{"formula": "WVO₄", "sg": "Pmn2₁, #31", "xc": "SevenNet-0 (machine-learned potential)", "remark": "doubtful: it relaxed to a cell whose proportions differ from the given one's by over 8%", "atomic volume [Å³/atom]": 11.6}
{"formula": "PdTl₂Br₅Cl", "sg": "I4mm, #107", "xc": "DFT-HSE06", "atomic volume [Å³/atom]": 30.9}
{"formula": "Au₉CuAg₂", "sg": "Cmmm, #65", "xc": "HISS", "atomic volume [Å³/atom]": 17.1}
{"formula": "KLi₂As", "sg": "R-3m, #166", "xc": "DFT-HSE06", "atomic volume [Å³/atom]": 23.7}
{"formula": "Mg₃RhCu₂", "sg": "P4/mmm, #123", "xc": "DFT-r2SCAN", "atomic volume [Å³/atom]": 15.0}
{"formula": "HfNiGa", "sg": "P-62m, #189", "xc": "DFT-r2SCAN", "atomic volume [Å³/atom]": 15.1}
{"formula": "Al₃InGe₄O₁₄", "sg": "R-3m, #166", "xc": "TM", "atomic volume [Å³/atom]": 9.6}
{"formula": "SnPtS₄", "sg": "C2/m, #12", "xc": "rev-vdW-DF2", "atomic volume [Å³/atom]": 20.9}
{"formula": "B1 indium arsenide", "xc": "PET-MAD-S 1.6 (machine-learned potential)", "atomic volume [Å³/atom]": 23.0, "observed": "InAs (F-43m): volume = 27.79 Å³/atom (diffraction)"}
{"formula": "InCuGa2O4", "sg": "P-6m2", "xc": "SevenNet-0 (machine-learned potential)", "atomic volume [Å³/atom]": 12.7}
{"formula": "RuRhNi₃", "sg": "Cm, #8", "xc": "PET-OMat-S (machine-learned potential)", "atomic volume [Å³/atom]": 12.0}
{"formula": "Sr₃CaGe₂O₈", "sg": "Amm2, #38", "xc": "rigid-ion Morse (force field)", "atomic volume [Å³/atom]": 12.8}
{"formula": "Pt₂Cu", "sg": "Cmcm, #63", "xc": "rev-vdW-DF2", "atomic volume [Å³/atom]": 14.4}
{"formula": "MgHgCd6S4Se4", "sg": "Pm", "xc": "DFT-r2SCAN", "atomic volume [Å³/atom]": 26.9}
{"formula": "RuCo₄Ni", "sg": "Amm2, #38", "xc": "DFT-PBEsol", "atomic volume [Å³/atom]": 10.9}
{"formula": "Pb4S3Se", "sg": "P21/m", "xc": "DFT-PBEsol", "atomic volume [Å³/atom]": 26.4}